DFT results

compound; space group; case; observed; theory; remark; result
Bi2TiZr2Mg; Immm, #71; -; -; PBE; -; energy of formation -0.17 eV/atom
dicerium trioxide; P-3m1, #164; (0001) surface plane, film 11.9 angstroms in thickness; Ce2O3 (phase not stated): work function = 3.21 eV (1700 K, effective work function, thermionic emission); PBEsol; -; work function 2.62 eV
elemental ruthenium; -; (0001) surface plane, film 4.2 angstroms in thickness; -; AM05; -; surface energy 2.91 J/m2
Ga2AlN3; P-3m1, #164; (10-10) surface plane, film 10.3 angstroms in thickness; Ga2AlN3 (alloy, P63mc): band gap = 4.09 eV (film, photoluminescence peak); r2SCAN; -; computed band gap 0.00 eV
ordered Fe2Si0.5Ge0.5O4; F-43m, #216; -; -; LDA; -; volume 9.7 Å³/atom
Ti2ZrMoHfN5; Cm, #8; -; -; r2SCAN; -; computed band gap 0.00 eV
MnFeCo; I4mm; (100) surface, 7.0 Å film; -; PBEsol; -; work function 4.03 eV
nickel; -; (311) surface plane, film 8.3 angstroms in thickness; -; LDA; -; net moment 0.62 μB/atom
FeIBr; -; ultrathin sheet; -; PBEsol; -; "lattice constant a 3.792 Å; mean distance to the nearest neighbour 2.657 Å; height between the outermost atoms 3.091 Å; mean distance from Fe to its 6 nearest neighbours 2.682 Å"
ordered CdS0.5Se0.5; P4/mmm, #123; chlorine atom occupying a sulfur lattice site, substitution level 1/8; -; PET-OMAD-S (machine-learned potential); -; substitution energy -0.82 eV
ordered Sb2Se1.5Te1.5; Pm, #6; ultrathin sheet, number of layers: 1; -; MACE-MPA-0+D3(BJ) (machine-learned potential); -; cleavage energy 0.46 J/m2
ordered Bi4Te0.5Se2.5; P2/m, #10; -; -; HSE06; -; computed band gap 0.26 eV
ordered Hf0.25Zr0.75Ge0.5Si1.5; C2, #5; -; -; r2SCAN; doubtful: it includes the strain energy of another functional's geometry; energy of formation -0.50 eV/atom
AlSc2N3; Immm, #71; -1.5% biaxial strain in the (001) plane ({110} of the parent cubic lattice); -; PBEsol; -; "lattice constant a 3.015 Å; lattice constant b 4.353 Å; lattice constant c 9.207 Å"
Ge4Si; C2/m; neutral Si vacancy, 30-atom cell, Si-rich; -; MACE-MPA-0 (machine-learned potential); -; defect formation energy 1.78 eV
B6As; R-3m; (10-11) surface, 9.7 Å film; -; PET-OMat-S+D3(BJ) (machine-learned potential); -; surface energy 2.98 J/m2
ordered Mg0.8Cd0.2O; Immm, #71; -; -; PBE; -; mean electron mass 0.31 m_e
L12 Ir3Zr; Pm-3m, #221; -; -; PBE+SOC; -; "density of states within about 0.2 eV of the Fermi level 0.738 states/eV per atom; mean Fermi velocity 4.677 10⁵ m/s"
A15 SnTa3; -; -; a = 5.28 Å (A15); PBEsol; -; lattice constant a 5.263 Å
Sc4YN5; I4/m, #87; (110) surface plane, film 20.4 angstroms in thickness; -; PBEsol; -; ionization energy 3.91 eV
HT-clinoenstatite magnesium metasilicate; -; (001) surface plane, film 5.0 angstroms in thickness; -; PBE; -; electron affinity 2.54 eV
calcite-type cobaltous carbonate; -; copper atom occupying a cobalt lattice site, substitution level 1/8; -; PBE; -; "net spin moment of the cell 3.905 μB; largest spin moment on one atom 2.627 μB"
Al3Ti4Si4Ge; C2, #5; -; -; r2SCAN; -; volume 15.1 Å³/atom
Ga3AlP3As; R3m; neutral P vacancy (site 3 of 3), 32-atom cell; -; PBEsol; -; "mean outward shift of the defect site's first shell of neighbours -0.150 Å; largest shift of a host atom 0.466 Å"
GaAlP2; P3m1; (11-20) surface, 5.8 Å film; -; PET-MAD-S 1.6 (machine-learned potential); -; surface energy 0.91 J/m2
Ni3Pt; Cmmm, #65; copper atom occupying a nickel lattice site (next to 8 Ni and 4 Pt), doped with 4.17% copper; -; PBEsol; -; "density of states within about 0.4 eV of the Fermi level 1.476 states/eV per atom; spin polarisation near the Fermi level -52.26 %; largest spin moment on one atom 0.783 μB"
GaAgSbCl; R3m, #160; (11-20) surface plane, film 6.5 angstroms in thickness; -; PBE+rVV10L; doubtful: it includes the strain energy of another functional's geometry; surface energy 0.33 J/m2
LuCoTeSe; P3m1; (11-20) surface, 3.7 Å film; -; LDA; -; surface energy 0.73 J/m2
Cu3AgCl4; P-43m; -; -; PBEsol; -; volume 20.2 Å³/atom
silicon(IV) oxide; C2, #5; neutral copper in an interstitial position, calculated in a cell of 36 atoms; -; PBEsol; -; "net spin moment of the cell 1 μB; largest spin moment on one atom 0.251 μB"
magnesium monoxide; -; (110)-oriented film, roughly 10 Å in thickness, outermost Mg sites occupied by Zn; -; PBEsol; -; ionization energy 5.77 eV
GdScO3; Pnma; (100) surface, 5.8 Å film; -; MACE-MPA-0 (machine-learned potential); -; surface energy 1.21 J/m2